Computed values

cubic TiSrO3 by GW (G0W0 from r2SCAN) => theoretical least direct gap 3.98 eV, quasiparticle weight at valence top 0.74, quasiparticle weight at conduction bottom 0.75, theoretical band gap with spin-orbit coupling 3.56 eV, theoretical least direct gap with spin-orbit coupling 3.95 eV [experiment: smallest direct gap 3.77 eV (cubic perovskite, single crystal, 300 K, spectroscopic ellipsometry), band gap 3.2 eV (298 K)]